{"formula": "Sn2In2STe4", "sg": "P-3m1, No. 164", "xc": "r2SCAN+rVV10", "unit cell dimension a [angstrom]": 4.278, "c [angstrom]": 17.02, "crystal density [g cm⁻³]": 6.214, "average nearest-neighbor distance [angstrom]": 2.937}
{"formula": "Sr-Y-Pt-Zn compound SrYPt2Zn", "sg": "F222, No. 22", "xc": "r²SCAN", "unit cell dimension a [angstrom]": 6.100, "cell length b [angstrom]": 6.104, "c [angstrom]": 12.32, "crystal density [g cm⁻³]": 9.155, "average nearest-neighbor distance [angstrom]": 2.841, "mean separation ⟨d⟩ between yttrium and its 8 closest neighbors [angstrom]": 2.914}
{"formula": "zinc indium oxide (Zn2In2O5)", "sg": "R3m, No. 160", "xc": "HSE", "unit cell dimension a [angstrom]": 3.429, "c [angstrom]": 34.24, "crystal density [g cm⁻³]": 6.293, "average nearest-neighbor distance [angstrom]": 2.015}
{"formula": "MgLuNO", "sg": "Pmma, No. 51", "xc": "r²SCAN", "unit cell dimension a [angstrom]": 4.614, "cell length b [angstrom]": 3.828, "c [angstrom]": 6.148, "crystal density [g cm⁻³]": 7.013, "average nearest-neighbor distance [angstrom]": 2.074}
{"formula": "Sc6Bi2SbS3", "sg": "C2/m, No. 12", "case": "-1.6% uniaxial strain along [010]", "xc": "r²SCAN", "unit cell dimension a [angstrom]": 6.766, "cell length b [angstrom]": 11.50, "c [angstrom]": 7.010, "crystal density [g cm⁻³]": 5.814, "average nearest-neighbor distance [angstrom]": 2.707, "min. Sb–1NN distance [angstrom]": 2.910}
{"formula": "GaAl4N5", "sg": "I4/m", "xc": "HSE", "unit cell dimension a [angstrom]": 6.439, "c [angstrom]": 4.068, "crystal density [g cm⁻³]": 4.878, "average nearest-neighbor distance [angstrom]": 2.008}
{"formula": "ordered In0.375Ga0.625Sb", "sg": "P3m1, No. 156", "xc": "r²SCAN", "unit cell dimension a [angstrom]": 4.434, "c [angstrom]": 29.35, "crystal density [g cm⁻³]": 5.540, "average nearest-neighbor distance [angstrom]": 2.700}
{"formula": "PbN3Cl", "sg": "P2_1/m, No. 11", "xc": "r²SCAN", "unit cell dimension a [angstrom]": 5.416, "cell length b [angstrom]": 4.247, "c [angstrom]": 7.599, "crystal density [g cm⁻³]": 5.507, "average nearest-neighbor distance [angstrom]": 1.841, "interaxial angle β in the conventional cell [degrees]": 100.8}
{"formula": "Al6As5Sb", "sg": "P3m1, No. 156", "case": "+3% biaxial strain in the (0001) plane", "xc": "r²SCAN", "unit cell dimension a [angstrom]": 4.194, "c [angstrom]": 19.71, "crystal density [g cm⁻³]": 3.641, "average nearest-neighbor distance [angstrom]": 2.481, "min. Al–1NN distance [angstrom]": 2.462, "longest Al–neighbour distance in the first coordination sphere [angstrom]": 2.664}
{"formula": "hafnium zirconium carbide (Hf2ZrC2)", "sg": "R-3m, No. 166", "xc": "GGA-PBEsol", "unit cell dimension a [angstrom]": 3.282, "c [angstrom]": 23.82, "crystal density [g cm⁻³]": 10.59, "average nearest-neighbor distance [angstrom]": 2.251}
{"formula": "V-Ir compound VIr3", "sg": "Pm-3m, No. 221", "case": "at 3 GPa", "experimental value": "VIr3 (L1_2, Pm-3m) at ambient pressure: a = 3.812 Å", "xc": "r²SCAN", "unit cell dimension a [angstrom]": 3.799, "crystal density [g cm⁻³]": 19.01, "average nearest-neighbor distance [angstrom]": 2.686, "min. Ir–1NN distance [angstrom]": 2.686, "longest Ir–neighbour distance in the first coordination sphere [angstrom]": 2.686, "volume change [%]": -0.843}
{"formula": "Ti-Ag compound Ti3Ag", "sg": "Pm-3n, No. 223", "xc": "r²SCAN", "unit cell dimension a [angstrom]": 5.115, "crystal density [g cm⁻³]": 6.239, "average nearest-neighbor distance [angstrom]": 2.633, "min. Ti–1NN distance [angstrom]": 2.558, "longest Ti–neighbour distance in the first coordination sphere [angstrom]": 3.132}
{"formula": "CrNi4", "sg": "I4/m", "xc": "r²SCAN", "unit cell dimension a [angstrom]": 5.521, "c [angstrom]": 3.440, "crystal density [g cm⁻³]": 9.082, "average nearest-neighbor distance [angstrom]": 2.438, "mean separation ⟨d⟩ between chromium and its 12 closest neighbors [angstrom]": 2.452}
{"formula": "Ni-Cu-Ag compound NiCu3Ag2", "sg": "P-3m1, No. 164", "xc": "r²SCAN", "unit cell dimension a [angstrom]": 2.691, "c [angstrom]": 12.77, "crystal density [g cm⁻³]": 9.641, "average nearest-neighbor distance [angstrom]": 2.578}
{"formula": "lead tin selenide (PbSnSe2)", "sg": "Pmmn, No. 59", "xc": "r²SCAN", "unit cell dimension a [angstrom]": 4.306, "cell length b [angstrom]": 6.120, "c [angstrom]": 8.625, "crystal density [g cm⁻³]": 7.070, "average nearest-neighbor distance [angstrom]": 3.018}
{"formula": "strontium ruthenium silicide (SrRu2Si2)", "sg": "I4/mmm, No. 139", "xc": "r²SCAN", "unit cell dimension a [angstrom]": 4.244, "c [angstrom]": 10.18, "crystal density [g cm⁻³]": 6.264, "average nearest-neighbor distance [angstrom]": 2.551, "mean separation ⟨d⟩ between silicon and its 4 closest neighbors [angstrom]": 2.361}
{"formula": "Zn2Ga2O5", "sg": "R3m", "xc": "HSE", "unit cell dimension a [angstrom]": 3.181, "c [angstrom]": 33.67, "crystal density [g cm⁻³]": 5.913, "average nearest-neighbor distance [angstrom]": 1.948, "min. O–1NN distance [angstrom]": 1.837, "longest O–neighbour distance in the first coordination sphere [angstrom]": 2.068}
{"formula": "lead cadmium tin telluride (Pb4Cd2SnTe7)", "sg": "R3m, No. 160", "xc": "GGA-PBEsol", "unit cell dimension a [angstrom]": 4.455, "c [angstrom]": 76.06, "crystal density [g cm⁻³]": 7.869, "average nearest-neighbor distance [angstrom]": 3.115}
{"formula": "Ti4S2Se5Te", "sg": "P3m1", "xc": "r2SCAN+rVV10", "unit cell dimension a [angstrom]": 3.532, "c [angstrom]": 24.43, "crystal density [g cm⁻³]": 4.897, "average nearest-neighbor distance [angstrom]": 2.523}
{"formula": "Co2N", "sg": "Pnnm", "case": "+1.6% biaxial strain in the (001) plane", "experimental value": "Co2N (Pnnm): a = 4.606 Å (X-ray powder photographs, on the paper's own axes); unstrained Co2N (Pnnm): density 7.66 g/cm³ (X-ray density)", "xc": "r²SCAN", "unit cell dimension a [angstrom]": 4.269, "cell length b [angstrom]": 4.626, "c [angstrom]": 2.746, "crystal density [g cm⁻³]": 8.075, "average nearest-neighbor distance [angstrom]": 1.881, "min. Co–1NN distance [angstrom]": 1.881}
{"formula": "Ti2Cr", "sg": "Cmcm", "case": "-1.5% biaxial strain in the (001) plane", "xc": "r²SCAN", "unit cell dimension a [angstrom]": 3.022, "cell length b [angstrom]": 12.63, "c [angstrom]": 4.661, "crystal density [g cm⁻³]": 5.515, "average nearest-neighbor distance [angstrom]": 2.420, "min. Cr–1NN distance [angstrom]": 2.414}
{"formula": "Ca3Cu2Zn2P4", "sg": "P-3m1", "experimental value": "a = 4.034, c = 14.604 Å (diffraction)", "xc": "r²SCAN", "unit cell dimension a [angstrom]": 4.014, "c [angstrom]": 14.68, "crystal density [g cm⁻³]": 4.070, "average nearest-neighbor distance [angstrom]": 2.532, "min. Zn–1NN distance [angstrom]": 2.421, "longest Zn–neighbour distance in the first coordination sphere [angstrom]": 2.519}
{"formula": "La2Y2Sn2O", "sg": "I4/mmm", "xc": "r²SCAN", "unit cell dimension a [angstrom]": 4.688, "c [angstrom]": 17.19, "crystal density [g cm⁻³]": 6.231, "average nearest-neighbor distance [angstrom]": 2.785}
{"formula": "lithium indium oxide (Li5InO4)", "sg": "P2/m, No. 10", "xc": "r²SCAN", "unit cell dimension a [angstrom]": 5.212, "cell length b [angstrom]": 3.230, "c [angstrom]": 5.413, "crystal density [g cm⁻³]": 3.892, "average nearest-neighbor distance [angstrom]": 1.944, "interaxial angle β in the conventional cell [degrees]": 92.03}
{"formula": "Ba2Au4ZnGaIn2", "sg": "C222", "case": "-1% biaxial strain in the (001) plane", "xc": "r²SCAN", "unit cell dimension a [angstrom]": 6.367, "cell length b [angstrom]": 11.70, "c [angstrom]": 6.608, "crystal density [g cm⁻³]": 9.627, "average nearest-neighbor distance [angstrom]": 2.882, "min. Ga–1NN distance [angstrom]": 2.726}
{"formula": "AgC4N3", "sg": "Ima2", "experimental value": "a = 8.008, b = 10.072, c = 6.228 Å (single crystal, 250 K, single-crystal X-ray diffraction, on the paper's own axes)", "xc": "HSE06+D3", "unit cell dimension a [angstrom]": 7.895, "cell length b [angstrom]": 10.26, "c [angstrom]": 6.354, "crystal density [g cm⁻³]": 2.554, "average nearest-neighbor distance [angstrom]": 1.310}
{"formula": "ordered Sc0.5Al0.5N", "sg": "C2/m, No. 12", "case": "+2% uniaxial strain along [100]", "xc": "r²SCAN", "unit cell dimension a [angstrom]": 10.27, "cell length b [angstrom]": 3.030, "c [angstrom]": 5.272, "crystal density [g cm⁻³]": 4.111, "average nearest-neighbor distance [angstrom]": 2.102, "min. Sc–1NN distance [angstrom]": 2.132}
{"formula": "Sr2Ni2Ru2Si3Ge", "sg": "C2", "case": "-0.75% biaxial strain in the (001) plane", "xc": "r²SCAN", "unit cell dimension a [angstrom]": 5.665, "cell length b [angstrom]": 10.80, "c [angstrom]": 5.727, "crystal density [g cm⁻³]": 6.175, "average nearest-neighbor distance [angstrom]": 2.504, "min. Ru–1NN distance [angstrom]": 2.324}
{"formula": "calcium platinum boride (CaPt3B)", "sg": "P-6m2, No. 187", "xc": "r²SCAN", "unit cell dimension a [angstrom]": 5.455, "c [angstrom]": 3.004, "crystal density [g cm⁻³]": 13.64, "average nearest-neighbor distance [angstrom]": 2.357}
{"formula": "ordered Si1.5Sn0.5C", "sg": "Cm, No. 8", "xc": "r²SCAN", "unit cell dimension a [angstrom]": 6.052, "cell length b [angstrom]": 3.494, "c [angstrom]": 8.959, "crystal density [g cm⁻³]": 3.979, "average nearest-neighbor distance [angstrom]": 1.989, "mean separation ⟨d⟩ between tin and its 3 closest neighbors [angstrom]": 2.188}
{"formula": "Cu2ZnSiS3Se", "sg": "Cm, No. 8", "xc": "r²SCAN", "unit cell dimension a [angstrom]": 7.520, "cell length b [angstrom]": 7.457, "c [angstrom]": 6.494, "crystal density [g cm⁻³]": 4.406, "average nearest-neighbor distance [angstrom]": 2.228, "interaxial angle β in the conventional cell [degrees]": 125.0}
{"formula": "ω-niobium", "experimental value": "Nb (Im-3m): density 8.57 g/cm³ (at STP)", "xc": "r²SCAN", "unit cell dimension a [angstrom]": 4.892, "c [angstrom]": 2.661, "crystal density [g cm⁻³]": 8.394, "average nearest-neighbor distance [angstrom]": 2.661, "mean separation ⟨d⟩ between niobium and its 11 closest neighbors [angstrom]": 2.984}